Calculated properties

formula  symmetry  case  functional  remark  result  lab value
orthorhombic CdZr3O (cadmium zirconium oxide)  Cmcm  -  r²SCAN  -  cell volume per atom 18.2 Å³/atom  -
monoclinic C6H18SSi2  C2/c  at 4 GPa  rVV10  doubtful  reciprocal of the direction-averaged inverse hole effective mass 3.277 m_0  -
monoclinic C22F14  C2/m  at 2 GPa  HSE06+D3  -  calculated lowest direct band-gap energy E_dir 3.077 eV  C22F14 (P21/c): band gap 2.5 eV (film, 10 nm)
monoclinic Li3AgH4Se4  P2  -  DD-r²SCANH  -  calculated lowest direct band-gap energy E_dir 4.348 eV  -
tetragonal CaLiSeF  P4/nmm  on the lattice of SrLiSeF  PET-MAD-S 1.6 (machine-learned potential)  -  elastic modulus C44 9.77 GPa; Poisson's ratio from the Hill-averaged bulk and shear moduli 0.291; longitudinal wave velocity of the polycrystalline aggregate 4.246 km/s; S-wave velocity of the polycrystalline material 2.306 km/s; θD from elastic constants 286.2 K  -
tetragonal GeS2  I-42d  +3% uniaxial strain along [001]  HSE06  -  average transverse strain -1.575 %  -
cubic intermetallic ZrPt2In  Pm-3m  -  HSE06  doubtful: it includes the strain energy of another functional's geometry  formation energy -0.96 eV per atom  -
tetragonal YPd6Sb (yttrium palladium antimonide)  P4/mmm  +2.4% uniaxial strain along [001]  r²SCAN  -  length of lattice vector a 5.663 Å; c-axis lattice parameter 4.195 Å; D_calc 10.48 g/cm³; average nearest-neighbor distance ⟨dNN⟩ 2.820 Å; shortest Y–X distance (X in the first shell) 2.831 Å; longest Y bond length in the first coordination shell 2.911 Å  -
tetragonal LaCuOSe  P4/nmm  -  PBEsol  without LO-TO splitting  highest-frequency Γ mode without LO–TO splitting 438 1/cm  -
orthorhombic Cu3AsS4  Pmn21  -  r²SCAN  -  formation energy -0.30 eV per atom  formation enthalpy -179 kJ/mol (enargite, 298.15 K)
orthorhombic Ga5AlN6 (gallium aluminum nitride)  Pmm2  -  PBEsol  -  cell volume per atom 11.2 Å³/atom  -
tetragonal Pb4CdTe5 (lead cadmium telluride)  I4/mmm  -  r²SCAN  -  threshold energy for strong absorption (10 per micrometer) 1.444 eV; reflectance at 589 nm 61.22 %; 589 nm refractive index 5.271; extinction coefficient at 589 nm 3.878; 193 nm refractive index 1.334; extinction coefficient at 193 nm 1.398  -
D022 VPt3  I4/mmm  spins alternating (001) planes  TM  doubtful: it includes the strain energy of another functional's geometry  ΔE with respect to the FM-initialized state 2.26 meV per V atom  -
trigonal MgBeSe2 (magnesium beryllium selenide)  P3m1  -  LDA  -  calculated E_gap 2.62 eV  -
Ge4Se3Te  Pm  -  r²SCAN+rVV10  -  length of lattice vector a 4.588 Å; lattice parameter b 3.888 Å; c-axis lattice parameter 11.15 Å; D_calc 5.469 g/cm³; average nearest-neighbor distance ⟨dNN⟩ 2.573 Å; conventional unit cell angle β 90.28 °  -
Re3Se2Te4  P-6m2  -  HSE12  -  largest on-site spin moment 1.162 μ_B  -